Computed values

According to vdW-DF-cx, MoCuPt [I4mm] has a N(E) within ~0.2 eV of E_F of 0.525 states/eV per atom and an average Fermi velocity of 4.862 10⁵ m/s.

According to r2SCAN+rVV10, Zr2Mo3Ir [R-3m] has a calculated energy gap of 0.00 eV.

At the SCAN level, CGe4Si [I-4m2] (P = 3 GPa) shows a N(E) within ~0.2 eV of E_F of 0.047 states/eV per atom.

According to DFT-PBEsol, Al2GaP2Sb [P3m1] has a lowest ω_opt(Γ) (< 0 if imaginary) of 57.12 cm-1, a directionally averaged lattice thermal conductivity κ_L at 300 K of 23.35 W/mK, a phonon thermal conductivity perpendicular to the c-axis at 300 K of 28.52 W/mK, a lattice thermal conductivity parallel to c (300 K) of 12.99 W/mK and an average κ_L at 300 K (isotopically pure) of 23.58 W/mK.

At the LAK level, Nb2TiSiC4 [P3m1] (remark: doubtful: it includes the strain energy of another functional's geometry) shows a ΔH_f of -0.09 eV atom⁻¹.

At the mBEEF level, AuCuSn [P42/mmc] shows a N(E) within ~0.4 eV of E_F of 0.361 states/eV per atom.

As measured, Ba2BiTaO6 (R-3) has a band gap of 3.2 eV (film, 40 nm, optical absorption). According to DFT-HSE06, Ba2BiTaO6 [C2/m] has a calculated minimum vertical band gap of 3.600 eV.

According to PET-OMat-S+D3(BJ) (machine-learned potential), ordered Mg0.25Hg0.125Zn0.625S [P3m1] has a C44 of 19.90 GPa, a ν_H of 0.337, a speed of sound (longitudinal, polycrystalline) of 4.945 km/s, a v_t (polycrystal) of 2.450 km/s and a Debye temperature from elastic wave velocities of 297.3 K.

According to r2SCAN-L, AsMgPd2 [Fm-3m] has a ΔH_f of -0.44 eV atom⁻¹.

At the DFT-HSE06 level, AgCuGa [P-6m2] shows a lowest ω_opt(Γ) (< 0 if imaginary) of 30.32 cm-1.

At the HSE03 level, full-Heusler Co2FeGa (remark: without LO-TO splitting) shows a highest-frequency Γ mode without LO–TO splitting of 254 cm-1.

According to PBEsol+U, Pb3S3TeZn [R3m] has a direction-averaged hole mass m_h (harmonic mean) of 0.390 m_0.

According to DFT-r2SCAN, BaPbSe2 [R-3m] has a direction-averaged hole mass m_h (harmonic mean) of 0.403 m_0.

According to DFT-HSE06, C2Cr2Sr [I4/mmm] (-0.5% equibiaxial strain in (001)) has a lowest ω_opt(Γ) (< 0 if imaginary) of 73.64 cm-1.

At the DFT-PBEsol level, Au4Al3 [I4/mmm] (+1.8% shear strain between [110] and [001]) shows a lowest ω_opt(Γ) (< 0 if imaginary) of 40.82 cm-1.

According to PET-OMAD-S (machine-learned potential), C4Si2VW [P3m1] has a ΔH_f of 0.09 eV atom⁻¹.

According to DFT-r2SCAN, Ba2CoLi2O2Se2 [I4/mmm] (remark: doubtful: the cell isn't fully relaxed) has a N(E) within ~0.2 eV of E_F of 0.064 states/eV per atom, a degree of spin polarisation around E_F of -29.59 % and a largest atomic spin magnetic moment of 2.459 μ_B.

According to r2SCAN+D3(BJ), diindium pentatelluride [C2/m] (uniaxially strained by +0.75% along [010]) (remark: without LO-TO splitting) has a highest-frequency Γ mode without LO–TO splitting of 202 cm-1.

At the DFT-r2SCAN level, AlGa2P2Sb [Cm] (at the lattice parameters of Ga2AlP2As) shows a mean nearest-neighbor separation of 2.345 Å and an average Sb-site bond length (4 nearest neighbors) of 2.554 Å.

According to MS-B86bl, NPtSr2Zn [P4/mmm] has a volume of 23.3 A^3/atom.

Experiment gives HfS2 (P-3m1) at ambient pressure a band gap of 2.0 eV (indirect). At the evGW0@PBEsol level, 1T-hafnium disulphide (P = 8 GPa) shows a calculated energy gap of 1.21 eV.

According to DFT-HSE06, Au3In4 [R-3m] (remark: doubtful: it includes the strain energy of another functional's geometry) has a ΔH_f of -0.17 eV atom⁻¹.

At the DFT-HSE06 level, K2NaP [F-43m] shows a volume of 27.1 A^3/atom.

At the DFT-PBEsol level, AgCu5La4Pt2 [Fmm2] shows a bulk modulus B of 83 GPa.

Experimentally, unstrained LiTaO3 (R3c) has an electronic permittivity of 4.5 (single crystal, in the basal plane, 300 K, infrared reflectivity fit) and a refractive index of 2.175 (single crystal, at 589 nm). At the r2SCAN+D3(BJ) level, ferroelectric lithium metatantalate [R3c] (+0.8% equibiaxial strain in (10-10)) shows a mean electronic dielectric constant ε_∞ of 4.606 and a mean long-wavelength refractive index of 2.146.

At the DFT-r2SCAN level, PtSe3TeZr [P3m1] (remark: doubtful: it includes the strain energy of another functional's geometry) shows a ΔH_f of -0.99 eV atom⁻¹.

At the DFT-r2SCAN level, CuGaMg [P-62m] shows a resistivity ρ at 300 K of 11.9 micro-ohm cm.

According to DFT-PBEsol, CdSb2 [Pna21] (remark: without LO-TO splitting) has a highest-frequency Γ mode without LO–TO splitting of 183 cm-1.

According to MS2, tantalum monoarsenide [Immm] has a volume of 17.1 A^3/atom.

At the DFT-r2SCAN level, CGeSi5Sn [Pmm2] (+4.5% [001]/[010] shear strain) shows a mean nearest-neighbor separation of 2.196 Å, a shortest center-to-vertex distance in the Ge coordination polyhedron of 2.181 Å and a longest Ge–neighbour distance in the first coordination sphere of 2.401 Å.

According to DFT-r2SCAN, Nb2Si [P-62m] has a unit-cell parameter a of 7.068 Å, a c lattice constant of 3.424 Å, a ρ of 7.193 g/cm3 and a mean nearest-neighbor separation of 2.623 Å.

According to PET-OMat-S+D3(BJ) (machine-learned potential), AsCl2Br [P1] (at 6 GPa) has a lowest ω_opt(Γ) (< 0 if imaginary) of 78.84 cm-1.